BiCsNa2 in Pmmn, -1.5% uniaxial strain along [010], other dimensions held; HSE12s; computed smallest direct gap: 0.500 eV
ordered Mg0.5Zn0.5Se in R3m, +3% biaxial strain in the (0001) plane; optPBE-vdW; computed smallest direct gap: 1.190 eV
Cl2F2La2Se in R-3m, -1.2% uniaxial strain along [1-100]; DFT (LDA); computed smallest direct gap: 2.437 eV
NaS in R3m, on the lattice of NaSe; DFT-PBEsol; computed smallest direct gap: 1.016 eV
Ga2Te3 in I41md; Hartree-Fock; computed smallest direct gap: 7.127 eV
Br5ClCs2Sn in I4mm; TASK; computed smallest direct gap: 2.763 eV
chalcopyrite magnesium silicon arsenide; DFT (LDA); computed smallest direct gap: 1.128 eV [measured: optical gap 1.83 eV (at an unstated temperature)]
Li4CuPBrCl in Imm2; GW (G0W0@r2SCAN); computed smallest direct gap: 2.179 eV
Al2CNOY in R-3m; GW (G0W0@r2SCAN); computed smallest direct gap: 2.013 eV
MgZn7S6Se2 in P3m1; DFT-HSE06; computed smallest direct gap: 2.739 eV; hole mass (harmonic mean over directions): 0.457 m_e
MgSO4 in Cmcm; DFT-HSE06; computed smallest direct gap: 7.965 eV
Ga2Li2STe3 in C2; DFT-HSE06; computed smallest direct gap: 2.741 eV; hole mass (harmonic mean over directions): 0.430 m_e
C6Si5Sn in P3m1; DFT-HSE06; computed smallest direct gap: 3.417 eV
ordered Cd0.6Zn0.4Te in I-4m2; AK13; computed smallest direct gap: 1.885 eV [measured: Cd0.6Zn0.4Te (alloy, F-43m): band gap 1.84 eV (film, 4.5 K, exciton photoluminescence plus binding energy)]
AlAs2In5P4 in P3m1, +2.4% biaxial strain in the (0001) plane; GW (G0W0@HSE06); computed smallest direct gap: 1.287 eV
Ba3Bi2O5Se in P4/mmm, on the lattice of Ba3In2O5Se; DFT-HSE06; computed smallest direct gap: 2.184 eV
antiferrodistortive strontium titanium oxide; DFT-HSE06; computed smallest direct gap: 3.374 eV [measured: band gap 3.26 eV (perovskite, single crystal, 3 K, optical absorption)]
chalcopyrite CuGaS2 in I-42d, -3% uniaxial strain along [110]; DFT (LDA); computed smallest direct gap: 0.978 eV [measured: unstrained CuGaS2 (chalcopyrite, I-42d): band gap 2.44 eV]
lanthanum diarsenide in P2_1/c; r2SCANh; computed smallest direct gap: 1.275 eV
AlPS3Se in P1, +1.6% biaxial strain in the (001) plane; DFT-HSE06; computed smallest direct gap: 3.213 eV
Ga4Se3S5 in P1, +1.2% biaxial strain in the (001) plane; DD-RSH-CAM; computed smallest direct gap: 2.233 eV
ordered In0.4Al0.6Sb in R3m; DFT-HSE06; computed smallest direct gap: 1.230 eV
C6Si5Ti in R3; DFT (LDA); computed smallest direct gap: 2.011 eV
Sc2Te3 in P21/m; rev-vdW-DF2; computed smallest direct gap: 0.396 eV